Compound & Space group & Case & Functional & Remark & Result & observed \\
\hline
tetragonal ZrPtO$_4$ & I4$_1$md & - & MACE-MPA-0 (machine-learned potential) & - & bulk modulus 191 GPa & - \\
trigonal PdAg$_2$Cu$_3$Sn$_6$ & P3m1 & - & DFT-PBEsol & - & density of states within about 0.4 eV of the Fermi level 0.357 states/eV per atom & - \\
trigonal Bi$_2$Se & P$\bar{3}$m1 & shear strain of +0.75% between the [11$\bar{2}$0] and [1$\bar{1}$00] directions & GFN1-xTB (tight binding) & - & energy relative to the unstrained cell 0.227 meV/atom; shear stress 0.343 GPa & - \\
Co6Sn5Al & Cmmm & +3.6% biaxial strain in the (010) plane, other dimensions held & DFT-PBEsol & - & magnetic moment 0.4 μB per atom & - \\
double perovskite tricalcium tungstate & - & at 3 GPa & DFT-r2SCAN & - & volume 13 Å³ per atom & Ca3WO6 (P21/c) at ambient pressure: volume = 12.91 Å³/atom (diffraction) \\
hexagonal Al$_4$SiC$_4$ & - & under biaxial strain of -2% in the (0001) plane & DFT (LDA) & - & calculated smallest direct gap 1.806 eV & unstrained Al4SiC4 (hexagonal wurtzite-type Al4SiC4, P63mc): smallest direct gap = 3.2 eV (phase modulated spectroscopic ellipsometry) \\
rhombohedral HgGaSbSe & R3m & - & DFT-PBEsol & - & formation energy -0.2 eV per atom & - \\
AgP$_2$BiSe$_6$ & - & nanosheet & DFT-PBEsol & - & calculated band gap 1.4 eV & - \\
rhombohedral BaIn$_2$O$_4$ & R$\bar{3}$m & - & r²SCAN+rVV10 & - & calculated band gap 1.4 eV & BaIn2O4 (monoclinic, P21/c): band gap = 2.8 eV (powder, diffuse reflectance) \\
trigonal TaW$_2$S$_4$Se$_2$ & P3m1 & - & r²SCAN-L & - & density of states within about 0.2 eV of the Fermi level 0.292 states/eV per atom & - \\
tetragonal AgInSe$_2$ (AISe) & P4$_2$/m & - & DFT-r2SCAN & - & volume 34 Å³ per atom & AgInSe2 (I-42d): volume = 27.00 Å³/atom (diffraction) \\
monoclinic Hf$_3$Si$_5$Ge & C2 & constrained to the Ti$_3$Si$_5$Ge lattice & DFT-PBEsol & - & bulk modulus 240 GPa & - \\
tetragonal ZnAl$_2$O$_4$ (zinc aluminate) & P$\bar{4}$2m & constrained to the CdAl$_2$O$_4$ lattice & DFT-PBEsol & - & mean distance to the nearest neighbour 1.854 Å; mean distance from the Zn site to its 4 nearest neighbours 2.097 Å & - \\
monoclinic Pb$_2$Sn$_3$O$_8$ & C2/m & constrained to the Ca$_2$Sn$_3$O$_8$ lattice & DFT-HSE06 & - & calculated band gap 3.1 eV & - \\
rhombohedral BaTaP$_2$ & R$\bar{3}$m & - & PET-MAD-S 1.6 (machine-learned potential) & without LO-TO splitting & highest zone-center phonon 356 cm⁻¹ & - \\
orthorhombic GeF$_4$ (tetrafluorogermane) & Fdd2 & - & rev-vdW-DF2 & - & density 3.018 g/cm³; mean distance to the nearest neighbour 1.713 Å; mean distance from the Ge site to its 4 nearest neighbours 1.714 Å & GeF4 (phase not stated): density = 3.148 g/cm³ (78 K) \\
monoclinic PtAuO$_2$ & P2/m & uniaxially strained by -1% along [001] & DFT-PBEsol & - & density of states within about 0.2 eV of the Fermi level 0.399 states/eV per atom; energy relative to the unstrained cell 0.695 meV/atom; uniaxial stress, positive in tension -1.348 GPa & - \\
orthorhombic Co$_6$GaAl$_5$ & Cmmm & under biaxial strain of -0.5% in the (001) plane & HISS & - & calculated band gap 0.0 eV & - \\
orthorhombic BaMgF$_4$ (barium magnesium tetrafluoride) & Cmcm & - & DFT-HSE06 & - & calculated smallest direct gap 9.452 eV & BaMgF4 (Cmc21): optical gap = 9.5 eV (absorption onset from transmission and excitation spectra) \\
monoclinic IrAsO$_4$ & C2/c & - & DFT-HSE06 & doubtful: it includes the strain energy of another functional's geometry & formation energy -0.7 eV per atom & - \\
tetragonal TaMoN & P4/nmm & - & BEEF-vdW & - & density of states within about 0.2 eV of the Fermi level 0.274 states/eV per atom & - \\
tetragonal LiBSe$_2$ & I$\bar{4}$2d & - & DFT-HSE06 & - & electron effective mass 0.39 electron masses & - \\
triclinic Pt$_7$Ni$_4$ & P$\bar{1}$ & under biaxial strain of -2% in the (010) plane & DFT-PBEsol & - & longest distance from Pt to its first shell of neighbours 2.809 Å; strain normal to the (010) plane 2.280 % & - \\
BaMn2F6 & P-31m & on the lattice of SrMn2F6 & DFT-PBEsol & - & mean distance to the nearest neighbour 2.128 Å; mean distance from the Ba site to its 6 nearest neighbours 2.523 Å & - \\
monoclinic ordered RuCoSi$_{0.75}$Ge$_{0.25}$ & Pm & - & DFT-PBEsol & - & magnetic moment 0.0 μB per atom & - \\
cubic MoNi$_3$ & Pm$\bar{3}$n & - & DFT-HSE06 & - & lowest optical phonon at the zone centre (negative if imaginary) 128.2 cm⁻¹ & - \\
trigonal Ir$_2$Ga$_2$Sn & P$\bar{3}$m1 & - & HSE12 & - & lowest optical phonon at the zone centre (negative if imaginary) 88.95 cm⁻¹ & - \\
trigonal Zr$_2$Hf$_2$PtSe$_{10}$ & P3m1 & uniaxially strained by +1.5% along [11$\bar{2}$0] & r²SCAN+rVV10 & - & mean transverse strain -0.351 % & - \\
rhombohedral HgS (mercury(II) sulfide) & R3m & constrained to the CdS lattice & DFT-HSE06 & - & calculated band gap 0.5 eV & unstrained HgS (α (trigonal)): band gap = 2.0 eV \\
orthorhombic ordered Sn$_{0.5}$Ge$_{2.5}$Pb & Pmm2 & - & DFT-r2SCAN & - & formation energy 0.2 eV per atom & - \\
PdPtAu7 & P-31m & - & DFT-PBEsol & - & volume 16 Å³ per atom & - \\
1T-niobium(IV) sulfide & - & uniaxial [11$\bar{2}$0] strain of +2%, laterally clamped & r²SCAN+D3(BJ) & - & mean distance to the nearest neighbour 2.472 Å; shortest distance from S to its first shell of neighbours 2.472 Å; longest distance from S to its first shell of neighbours 2.481 Å & - \\